Calculated properties

MACE-MPA-0 (machine-learned potential) run on Cs2AgSbCl6 [P4/mmm], at 6 GPa finished: volume = 27.5 Å³ per atom [expt.: Cs2AgSbCl6 (Fm-3m) at ambient pressure: volume = 30.32 Å³/atom (213 K, diffraction)]